Simulation summary

tellurium tetrachloride (space group C2/c, no. 15)
functional: LAK
volume: 30.0 Å3/atom
measured: volume 29.59 Å³/atom (173 K, diffraction)

perovskite potassium trifluorozincate (space group Pm3̄m, no. 221)
functional: vdW-DF-cx
formation energy per atom: -2.62 eV atom⁻¹

åkermanite (dicalcium magnesium disilicate)
functional: optB86b-vdW
a: 7.835 Å
c-axis lattice parameter: 4.994 Å
measured: a = 7.843, c = 5.01 Å (melilite, 298 K, X-ray diffraction)

Gd₄GaSbS₉ (space group Aea2, no. 41)
functional: DFT-PBEsol
formation energy per atom: -1.62 eV atom⁻¹

CsCl-type thallium(I) iodide (space group Pm3̄m, no. 221)
functional: B3LYP
remark: negative for an imaginary frequency, so the structure is unstable in this method
TO phonon frequency at Γ: -20.9 cm-1
measured: zone-centre TO phonon 52 cm⁻¹ (CsCl type)

lead tetraborate (space group Pmn2₁, no. 31)
functional: revTPSS
formation energy per atom: -2.25 eV atom⁻¹
measured: formation enthalpy -2858 kJ/mol (298 K)

CeRu4Sb12 (space group Im-3)
functional: r²SCAN, corrected for spin-orbit coupling
computed bandgap energy: 0.00 eV
measured: optical gap 0.05 eV (charge hybridization gap, metallic conduction, low temperature, optical conductivity)

paramelaconite (Cu₄O₃)
functional: B3LYP
spin magnetic moment of Cu: 0.67 μ_B
measured: ordered moment 0.46 μB (single crystal, for Cu, single-crystal neutron diffraction)